Computed values

CaMgAu4 (space group F-43m, no. 216)
functional: DFT-LDA
electronic DOS in a window of about ±0.2 eV centered on the Fermi energy: 0.542 states/eV per atom

Cd3HgTe4 (space group Fmm2, no. 42), ε_[110] = +0.75%, uniaxial
functional: evGW0@r²SCAN
calculated direct band gap: 1.081 eV
lab value: Cd0.75Hg0.25Te (alloy, F-43m): optical gap = 1.03 eV (film, electrodeposited, annealed at 300 C, optical absorption)

Ni3Au (space group P63/mmc, no. 194), in the Ni3In lattice
functional: mBEEF
electronic DOS in a window of about ±0.2 eV centered on the Fermi energy: 1.105 states/eV per atom
spin polarization ratio near the Fermi energy: -70.86 %
max. atomic spin moment ms: 0.742 μ_B

BaPbSn2O6 (space group Amm2)
functional: revTPSS
mean atomic volume: 14.2 A^3/atom

zinc-blende CdS (space group F-43m, no. 216), ε_[110] = +1%, uniaxial
functional: HSE06 hybrid DFT
calculated density: 4.693 g/cc
average nearest-neighbor distance ⟨dNN⟩: 2.550 Å
distance from sulfur to the closest atom in its first coordination shell: 2.550 Å
d_max from S to its first coordination shell: 2.553 Å
mean ε_trans: -0.354 %
lab value: unstrained CdS (cubic, F-43m): density = 4.82 g/cm³

Ti4RuZn (space group P4/mmm, no. 123)
functional: MACE-MPA-0 (machine-learned potential)
mean atomic volume: 15.9 A^3/atom

Nb6PdGa (space group P-3)
functional: MACE-MPA-0 (machine-learned potential)
mean atomic volume: 17.5 A^3/atom

NaLiNb2Te4 (space group P-3m1)
functional: mBEEF
electron effective mass: 0.52 m0

HfGe2SiO8 (space group Cmmm, no. 65)
functional: LAK
electron effective mass: 0.37 m0

GeSe2 (space group I-42d, no. 122)
functional: GW (G0W0@HSE06)
calculated direct band gap: 3.421 eV
lab value: GeSe2 (P21/c): band gap = 2.5 eV (crystalline)

AlSeCl (space group Pmmn, no. 59), external pressure of 1.5 GPa
functional: r²SCAN+D3(BJ)
mean atomic volume: 20.5 A^3/atom

Rh4Co2In2BC (space group I4/mmm, no. 139)
functional: PET-OMat-S (machine-learned potential)
polycrystalline shear modulus in the Voigt-Reuss-Hill approximation: 83.53 GPa
VRH-averaged elastic modulus E: 218.7 GPa
single-crystal elastic constant C11: 302.0 GPa
single-crystal elastic constant C12: 173.1 GPa
single-crystal elastic constant C13: 118.6 GPa
single-crystal elastic constant C33: 299.0 GPa

famatinite (Cu3SbS4)
functional: r2SCAN meta-GGA
mean atomic volume: 19.4 A^3/atom
lab value: volume = 19.55 Å³/atom (diffraction)

UPtSn (space group F-43m, no. 216)
functional: r²SCAN+SOC
electronic DOS in a window of about ±0.2 eV centered on the Fermi energy: 1.780 states/eV per atom
max. atomic spin moment ms: 1.927 μ_B
magnitude of the largest atomic orbital magnetic moment: 1.701 μ_B

CdGa4Se7 (space group C2/c, no. 15)
functional: MACE-MPA-0 (machine-learned potential)
remark: without LO-TO splitting
ω_max(Γ): 252 cm-1

MgZr2Mo (space group P4/mmm, no. 123)
functional: revTPSS
electronic DOS in a window of about ±0.2 eV centered on the Fermi energy: 0.940 states/eV per atom
Fermi-surface average of vF: 3.298 10⁵ m/s

Sc2Pt6B (space group Fm-3m, no. 225)
functional: DFT (PBEsol)
electronic DOS in a window of about ±0.2 eV centered on the Fermi energy: 0.720 states/eV per atom

SnBe3S3Se (space group Pmm2, no. 25)
functional: B3PW91
calculated electronic band gap: 1.18 eV

Ta3W13 (space group Amm2, no. 38), ε_[010] = +1%, uniaxial
functional: PET-MAD-S 1.6 (machine-learned potential)
ΔE vs. the undeformed cell: 1.510 meV atom⁻¹
uniaxial stress (tension positive): 2.900 GPa

1T-MoS2 (space group P-3m1), at 1 GPa
functional: GFN1-xTB (tight binding)
remark: doubtful: it relaxed to a cell whose proportions differ from the given one's by over 8%
mean atomic volume: 17.8 A^3/atom
lab value: MoS2 (R3m) at ambient pressure: volume = 17.68 Å³/atom (diffraction)

Pd3GeSe5 (space group R3, no. 146)
functional: HSE06 hybrid DFT
remark: doubtful: it includes the strain energy of another functional's geometry
formation energy per atom: -0.27 eV per atom

Ta4RhNi (space group I422, no. 97)
functional: DFT (PBEsol)
remark: without LO-TO splitting
ω_max(Γ): 344 cm-1

Cs3ReH6 (space group Fm-3m, no. 225)
functional: PBEsol+SOC
magnetization M: 0.19 Bohr magnetons per atom

Tl5Br4I (space group C2/m, no. 12), -1.5% (001) biaxial strain
functional: DFT (PBEsol)
directional harmonic mean hole mass ⟨1/mh*⟩⁻¹: 0.340 m0
ΔE vs. the undeformed cell: 1.286 meV atom⁻¹
mean biaxial stress (tension positive): -0.363 GPa